With HSEsol, we obtain for Al2CS (R3m) (under -2% of biaxial strain in the (0001) plane (on the ordered crystal's own axes)) a theoretical maximum bandgap in the neighbourhood of the Fermi energy of 1.518 eV and a theoretical energy of the lowest unoccupied state relative to the highest occupied state of 1.518 eV.
With DFT-HSE06, we obtain for zinc-blende GeSi a theoretical maximum bandgap in the neighbourhood of the Fermi energy of 1.318 eV and a theoretical energy of the lowest unoccupied state relative to the highest occupied state of 1.318 eV. Experiment gives Si0.5Ge0.5 (alloy, amorphous) an optical gap of 1.43 eV (film, hydrogenated a-Si,Ge:H, about 50 at.% Ge, magnetron sputtered, Tauc plot).
With DFT-PBE, we obtain for Ge$_{5}$Si$_{7}$ (P1, No. 1) a theoretical maximum bandgap in the neighbourhood of the Fermi energy of 0.578 eV and a theoretical energy of the lowest unoccupied state relative to the highest occupied state of 0.578 eV.
With AM05, we obtain for Cd$_{2}$SSe (P3m1, No. 156) a theoretical maximum bandgap in the neighbourhood of the Fermi energy of 0.731 eV and a theoretical energy of the lowest unoccupied state relative to the highest occupied state of 0.731 eV.
With DFT-PBEsol, we obtain for a neutral H interstitial in ZnTe (F-43m) (32-atom cell) a theoretical maximum bandgap in the neighbourhood of the Fermi energy of 1.403 eV and a theoretical energy of the lowest unoccupied state relative to the highest occupied state of 0.000 eV. As measured, undoped ZnTe (F-43m) has a band gap of 2.3 eV (bulk).
Calculations on nitrogen replacing oxygen (NO) (site 2 of 4) in HfO$_{8}$Si$_{3}$ (P2/m, No. 10) (12.5% N) with DFT-HSE06 (remark: doubtful) yield a theoretical maximum bandgap in the neighbourhood of the Fermi energy of 1.000 eV.
With DFT-PBEsol, we obtain for a neutral hydrogen interstitial defect (H$_{\mathrm{i}}$) in wurtzite CdSe (P6$_{3}$mc, No. 186) (36-atom cell) a theoretical maximum bandgap in the neighbourhood of the Fermi energy of 0.502 eV and a theoretical energy of the lowest unoccupied state relative to the highest occupied state of 0.000 eV. In the lab, undoped CdSe (hexagonal, P63mc) shows a band gap of 1.74 eV.
With DFT (LDA), we obtain for a neutral oxygen vacancy defect (VO) (site 3 of 3) in Ge$_{3}$O$_{8}$Si (C2/m, No. 12) (36-atom cell) a theoretical maximum bandgap in the neighbourhood of the Fermi energy of 2.263 eV and a theoretical energy of the lowest unoccupied state relative to the highest occupied state of 2.263 eV.
With DFT (LDA), we obtain for tin on the aluminum site in alpha-cuprous tetrachloroaluminate (substituted fraction x = 1/4) a theoretical maximum bandgap in the neighbourhood of the Fermi energy of 2.397 eV and a theoretical energy of the lowest unoccupied state relative to the highest occupied state of 0.000 eV. In experiments on undoped CuAlCl4 (P-42c), the optical gap is 4.3 eV (powder, diffuse reflectance edge).
With revPBE+D3(BJ), we obtain for neutral interstitial carbon (C$_{\mathrm{i}}$) in CLi (Immm, No. 71) (32-atom cell) a theoretical maximum bandgap in the neighbourhood of the Fermi energy of 1.524 eV and a theoretical energy of the lowest unoccupied state relative to the highest occupied state of 1.524 eV.
With DFT-r2SCAN, we obtain for AlAsIn$_{5}$P$_{5}$ (P3m1, No. 156) a theoretical maximum bandgap in the neighbourhood of the Fermi energy of 0.937 eV and a theoretical energy of the lowest unoccupied state relative to the highest occupied state of 0.937 eV.
Calculations on In2GaB3N3P3 (P31m) with HSE06+D3(BJ)-ATM yield a theoretical maximum bandgap in the neighbourhood of the Fermi energy of 0.875 eV and a theoretical energy of the lowest unoccupied state relative to the highest occupied state of 0.875 eV.